Simulation summary

At the r2SCAN level, Ni3Pd [Pm-3m] (in the unit cell of PdPt3) shows a net spin moment of 0.72 μB/atom. Experimentally, unstrained Ni0.75Pd0.25 (alloy, Fm-3m) has a saturation moment per atom of 0.59 μB. According to TPSS, 2H-zinc sulphide has a cell volume per atom of 20.0 Å³/atom. As measured, it has a volume of 19.81 Å³/atom (diffraction). At the rigid-ion Morse (force field) level, MgCo3O4 [Pm] shows an incompressibility of 117 GPa. According to r2SCAN, wurtzite BP [P63mc] (-0.5% biaxial strain in the (0001) plane) has an average electron effective mass of 0.34 m0. Measurements on unstrained BP (zincblende, F-43m) find an electron mass of 0.67 m_e (300 K).